Calculated properties

| Crystal | Symmetry | Method | Volume [Å³/atom] | lab value |
|---|---|---|---|---|
| KF | P63/mmc | PET-OMat-S+D3(BJ) (machine-learned potential) | 23.3 | KF (Fm-3m): volume = 19.11 Å³/atom (diffraction) |
| L12 AlPt<sub>3</sub> | - | MEAM (force field) | 14.5 | - |